DFT results

Formula & Space group & System & Method & Remark & Ionization potential (IP) [eV] & measured \\
\hline
rutile HfO2 & P42/mnm & (100) surface, 4.9 Å film & HSE06@PBE & - & 8.9 & - \\
YScN2 & P4/nmm & (100) surface, 10.1 Å film & DFT-HSE06 & - & 3.6 & - \\
tungsten(IV) oxide & R3m & sheet, 4-layer stack & HSE06@PBE & - & 6.5 & - \\
ORb & Immm & (100) slab, 4.2 Å thick layer & HSE06@PBE & - & 3.2 & - \\
AlGa3N4 & Cm & (010) slab, 4.7 Å thick layer & DFT-PBEsol & - & 5.6 & - \\
brookite (titanium(IV) oxide) & - & (010) slab, 4.6 Å thick layer & DFT-PBE & - & 8.1 & TiO2 (phase not stated): ionisation energy = 7.3 eV \\
ZrTiO4 & P2/c & (001) surface, 5.1 Å film & DFT-r2SCAN & - & 6.4 & - \\
Cd3SeTe2 & Imm2 & (010) slab, 13.5 Å thick layer & HSE06@PBE & - & 5.8 & - \\
wurtzite boron nitride & - & (11-20) slab, 3.8 Å thick layer & WC & - & 6.3 & - \\
InGaSSe & P3m1 & sheet, 4 layers & PBE+D3 & doubtful & 5.0 & - \\
Sb3GaSe4Te2 & - & sheet & PBE+D3(BJ) & doubtful & 5.1 & - \\
SnGeSe2 & Pmc21 & sheet, 1 layer & rev-vdW-DF2 & doubtful & 4.9 & - \\
AlGaN2 & Pca2_1 & (100) slab, 11.0 Å thick layer & HSE06@PBE & - & 6.5 & - \\
SSeZr & P3m1 & sheet, 5-layer stack & r2SCAN+rVV10 & doubtful & 6.1 & - \\
strontium difluoride & - & (111) film, thickness ≈ 10 Å & DFT-PBEsol & - & 7.8 & - \\
LaO8Si2Ta & I-4m2 & (100) slab, 3.4 Å thick layer & DFT-r2SCAN & - & 6.9 & - \\
zirconium(IV) oxide & Pnma & (001) slab, 4.8 Å thick layer & DFT-PBEsol & - & 6.0 & - \\
GeSi3 & C2/m & (100) slab, 18.9-Å-thick slab passivated with hydrogen & AM05 & - & 4.4 & - \\
yttrium monoaluminate & - & (11-20) film, slab thickness of about 11 Å, indexed in the ordered cell, O atoms nearest the surface replaced with Se & revTPSS & - & 7.1 & - \\
AsBiGaIn & R3m & (11-20) slab, 6.6 Å thick layer & DFT-PBEsol & - & 4.5 & - \\
ilmenite sodium metaantimonate & R-3 & (11-20) slab, 5.3 Å thick layer & DFT-PBEsol & - & 6.8 & - \\
HgMgTe3Zn & Imm2 & (100) slab, 8.9 Å thick layer & DFT-PBE & - & 5.2 & - \\
vacancy-ordered double perovskite Cs2SnBr6 & Fm-3m & (111) surface, 6.2 Å film & HSE06@PBE & - & 7.1 & - \\
Ge2SSe & P21/m & sheet, 4 layers & rVV10 & - & 4.9 & Ge2SSe (alloy, Pnma): ionisation energy = 5.6 eV (XPS) \\